Computed values

Mg4Bi2O9 in P-3c1; r2SCAN; volume per atom 11.4 Å3/atom
Cd2OS in I-42d; r²SCAN+rVV10; volume per atom 20.0 Å3/atom
Bi2CdO4 in P2/c; r2SCAN; volume per atom 17.6 Å3/atom [measured: Bi2CdO4 (I41/amd): volume 17.49 Å³/atom (293 K, diffraction)]
Mg2CoV2O8 in Cmce; r²SCAN+U; volume per atom 11.0 Å3/atom
AsSeS in C2/m; r2SCAN; volume per atom 23.7 Å3/atom
Li2SnSe3 in Cc; r²SCAN+rVV10; volume per atom 25.3 Å3/atom [measured: volume 25.08 Å³/atom (173 K, diffraction)]
Sn4Ta5 in I4/m; r2SCAN; volume per atom 20.7 Å3/atom
Sr6SnO8 in Fm-3m; r²SCANh; volume per atom 17.2 Å3/atom
FeMo4Ta5 in R-3m; r2SCAN; volume per atom 16.2 Å3/atom
Pt2Co in I41/amd; r2SCAN; volume per atom 14.2 Å3/atom
FeErCsSe3 in Cmcm; r2SCAN; volume per atom 29.9 Å3/atom
Al3IrZr2 in P63/mmc; r2SCAN; volume per atom 17.0 Å3/atom
AcOCl in P4/nmm; r²SCAN+rVV10; volume per atom 21.2 Å3/atom [measured: volume 21.31 Å³/atom (diffraction)]
Ru2Mn2Cu3CaO12 in C2/m; r2SCAN; volume per atom 9.8 Å3/atom
LiBa2Cu in P63/mmc; r²SCAN+rVV10; volume per atom 38.8 Å3/atom
ZrSc2O5 in Pnma; HSE06; volume per atom 12.2 Å3/atom